First-principles data

Compound  Space group  Case  Functional  Remark  Highest zone-center phonon [cm-1]  lab value
rhombohedral Sc2SbSe  R-3m, No. 166  -  r2SCAN  without LO-TO splitting  232  -
MgHf2Ti  P4/mmm  -  r2SCAN  without LO-TO splitting  241  -
δ-Pd2Al3  P-3m1  at 1.5 GPa  MEAM (force field)  without LO-TO splitting  329  -
trigonal GaAl3N3As  P3m1, No. 156  -  HSE12s  without LO-TO splitting  748  -
trigonal CsRbLiInH6  P3m1, No. 156  under biaxial strain of +1.6% in the (0001) plane  r2SCAN  without LO-TO splitting  1363  -
monoclinic CsZnAs  C2/m, No. 12  pressure: 1 GPa  PBEsol  without LO-TO splitting  272  -
hexagonal YHBr2  P63/mmc, No. 194  -  PET-MAD-S 1.6+D3(BJ) (machine-learned potential)  without LO-TO splitting  1162  -
orthorhombic yttrium orthoscandate (YScO3)  Imma, No. 74  -  HSE06  without LO-TO splitting  708  -
tetragonal Lu2PdAg  P4/mmm, No. 123  under uniaxial strain of +1.5% in the [110] direction, other dimensions fixed  PBEsol  without LO-TO splitting  126  -
trigonal PbInFeF6  P3m1, No. 156  -  HSE06  without LO-TO splitting  530  -
hexagonal CoBi  P63/mmc, No. 194  -  PET-OMAD-S (machine-learned potential)  without LO-TO splitting  223  -
monoclinic ordered Zr0.5Ti0.5Te2  P2/m, No. 10  strained +1.8% in shear between [010] and [100]  r²SCAN+D3(BJ)  without LO-TO splitting  250  -
tetragonal ordered Mg0.2Hg0.4Zn0.4Se  I-4m2, No. 119  -  HSE06  without LO-TO splitting  314  -
H2SO4  C2/c  -  rVV10  without LO-TO splitting  3070  -
rhombohedral Ta4W  R-3m, No. 166  -  MACE-MPA-0 (machine-learned potential)  without LO-TO splitting  154  -
tetragonal Fe4Al3  I4/mmm, No. 139  -  r2SCAN  without LO-TO splitting  372  -
rhombohedral Pt2NiCuAl2  R3m, No. 160  strained +4.5% in shear between [1-100] and [11-20]  PET-OMat-S (machine-learned potential)  without LO-TO splitting  316  -
rhombohedral ordered In0.6Al0.4P0.6Sb0.4  R3m, No. 160  strained +1.5% in shear between [11-20] and [0001]  SevenNet-0 (machine-learned potential)  without LO-TO splitting  399  -
TiS2  P63mc  -  optB88-vdW  without LO-TO splitting  386  -
delafossite copper indium oxide  -  -  PBEsol+D3(BJ)  without LO-TO splitting  672  highest zone-centre phonon = 678 cm⁻¹ (3-layer polytype, powder, Raman)
tetragonal WRh2Al  P4/mmm, No. 123  -  r2SCAN  without LO-TO splitting  348  -
monoclinic In4BAs2PSb2  Cm, No. 8  under biaxial strain of -2.4% in the (001) plane  PBEsol  without LO-TO splitting  584  -
orthorhombic BaCu3O4  Cmmm, No. 65  under biaxial strain of +3% in the (010) plane  PET-OMat-S (machine-learned potential)  without LO-TO splitting  498  -
triclinic ordered InSe2.5S0.5  P1, No. 1  -1% uniaxial strain parallel to [001]  rVV10  without LO-TO splitting  270  -
triclinic ZnGa2STe2Se  P1, No. 1  under biaxial strain of -0.8% in the (100) plane  r2SCAN  without LO-TO splitting  322  -
SrRu2O6  P-31m  -  PBEsol  without LO-TO splitting  653  highest zone-centre phonon = 632.5 cm⁻¹ (layered hexagonal, Ru honeycomb, powder, 300 K, polarized Raman)
delafossite PdCoO2  R-3m  +2.4% biaxial strain in the (0001) plane, other dimensions held  PET-MAD-S 1.6 (machine-learned potential)  without LO-TO splitting  675  unstrained PdCoO2 (delafossite, R-3m): highest zone-centre phonon = 730 cm⁻¹ (single crystal)
BaAg2Ge2  I4/mmm  -  PET-OMAD-S (machine-learned potential)  without LO-TO splitting  196  -
orthorhombic Ta3Rh5  Cmmm, No. 65  under biaxial strain of +1.6% in the (001) plane  MACE-MPA-0 (machine-learned potential)  without LO-TO splitting  186  -
orthorhombic HfZr2Pt3Sn3  Amm2, No. 38  -  PBEsol  without LO-TO splitting  205  -
tetragonal YCuOSe  P4/nmm, No. 129  -  r2SCAN  without LO-TO splitting  530  -
tetragonal ordered Cs1.5Rb0.5Te  P-4m2, No. 115  -  r²SCAN+D3(BJ)  without LO-TO splitting  83  -